GFN1-xTB (tight binding) predicts that orthorhombic HfO8Ti3 (space group C222) (at 8 gigapascals) has a volume of 10.0 Å³ per atom.
DFT (PBE) predicts that Co2Au2In3Al3 (space group Pm) has a formation energy of -0.18 eV per atom.
r2SCAN meta-GGA predicts that monoclinic HfO8Ti2V (space group Cm) has a magnetic moment of 0.08 μB per atom.
DFT (PBE) predicts that a sheet of GeSnSe4 (on the lattice of ZrSnSe4) has an electron affinity of 5.73 eV.
DFT (PBEsol) predicts that rhombohedral Ga2In2PSb3 (space group R3m) has a density of states within about 0.2 eV of the Fermi level of 0.091 states/eV per atom.
DFT (PBE) gives tetragonal FeLa2O6Ti (space group P4/mmm) (at 3 gigapascals) a lattice constant a of 5.559 Å, a lattice constant c of 3.891 Å, a density of 6.595 g/cm³, a mean distance to the nearest neighbour of 2.101 Å, a shortest distance from Fe to its first shell of neighbours of 1.945 Å and a longest distance from Fe to its first shell of neighbours of 2.002 Å.
MACE-MPA-0+D3(BJ) (machine-learned potential) predicts that trigonal Al3Ga5Se8 (space group P3m1) has a lowest optical phonon at the zone centre (negative if imaginary) of 14.98 cm⁻¹.
DFT (PBEsol) predicts that fluorite-type stannic oxide (space group Fm-3m) has a mean distance to the nearest neighbour of 2.204 Å, a lattice constant a of 5.090 Å and a mean distance from the Sn site to its 8 nearest neighbours of 2.204 Å.
optB88-vdW predicts that tetragonal BaO2Sn (space group P4mm) has a computed smallest direct gap of 1.395 eV.
DFT (PBE) predicts that Sc3Co2PtSn3 (space group P-62m) has a volume of 18.5 Å³ per atom.
DFT (PBE) gives MgCu3O4 (space group P-43m) a volume of 11.9 Å³ per atom.
MACE-MPA-0 (machine-learned potential) predicts that ScBi2GaO6 (space group R3) (-0.5% uniaxial strain along [0001]) has a volume of 13.4 Å³ per atom.
r2SCAN meta-GGA predicts that Pb2ZrSnO6 (space group Amm2) (at 6 GPa) has a lattice constant a of 8.114 Å, a lattice constant b of 5.795 Å, a lattice constant c of 5.836 Å, a density of 8.717 g/cm³, a mean distance to the nearest neighbour of 2.092 Å and a shortest distance from O to its first shell of neighbours of 2.001 Å.
DFT (PBEsol) gives rhombohedral CoCs2F6Na (space group R-3m) (biaxially strained by +0.5% in the (0001) plane) a largest spin moment on one atom of 2.987 μB, an energy relative to the unstrained cell of 0.168 meV/atom and a mean in-plane stress, positive in tension of 0.322 GPa.
DFT-LDA gives an ultrathin sheet of BiSbTe3 an electron affinity of 4.53 eV.
DFT-LDA predicts that ScPb2NbO6 (space group Amm2) (-2% biaxial strain in the (100) plane) has a computed smallest direct gap of 2.737 eV. As measured, unstrained ScPb2NbO6 (alloy, Pm-3m) has a band gap of 3.2 eV (optical absorption edge).